Computed values

crystal & symmetry & system & experimental value & theory & result \\
\hline
Pd2AgZn & Fm-3m & at 12 GPa & - & DFT-r2SCAN & a-axis lattice constant 6.082 Å; ρ_calc 11.40 g cm⁻³; avg. NN distance r_NN 2.634 Å; shortest Pd nearest-neighbour distance 2.634 Å; maximum distance from Pd to its first-shell neighbors 2.634 Å; volumetric change -6.537 % \\
orthorhombic Ag1 Cu2 P1 S4 & Pmn2_1 & - & a = 7.632, b = 6.292, c = 6.176 Å (single crystal, 293 K, single-crystal X-ray diffraction, on the paper's own axes) & DFT-HSE06 & a-axis lattice constant 7.694 Å; lattice constant b 6.323 Å; c lattice constant 6.213 Å; ρ_calc 4.331 g cm⁻³; avg. NN distance r_NN 2.185 Å; mean P–neighbor distance (4 nearest neighbors) 2.064 Å \\
LiZrNO & P-6m2 & - & - & DFT-r2SCAN & a-axis lattice constant 3.649 Å; c lattice constant 4.231 Å; ρ_calc 4.361 g cm⁻³; avg. NN distance r_NN 2.107 Å \\
trigonal Mo2 Nb1 Se2 Te4 & P3m1 & - & - & r²SCAN+rVV10 & a-axis lattice constant 3.513 Å; c lattice constant 21.20 Å; ρ_calc 6.986 g cm⁻³; avg. NN distance r_NN 2.681 Å; shortest Mo nearest-neighbour distance 2.714 Å; maximum distance from Mo to its first-shell neighbors 2.718 Å \\